## Rb2P2MnS6 (space group P21/c)
HSE06 results
atomic volume: 27.3 A^3/atom
lab value: volume = 25.81 Å³/atom (293 K, diffraction)

## Sn3ZrO8 (space group I-42m, no. 121)
mBEEF results
atomic volume: 11.5 A^3/atom

## NbTa2Se3 (space group R32, no. 155)
SevenNet-l3i5 (machine-learned potential) results
atomic volume: 18.5 A^3/atom

## SnZnAgNaS4 (space group I-4, no. 82)
MACE-MPA-0+D3(BJ) (machine-learned potential) results
atomic volume: 23.5 A^3/atom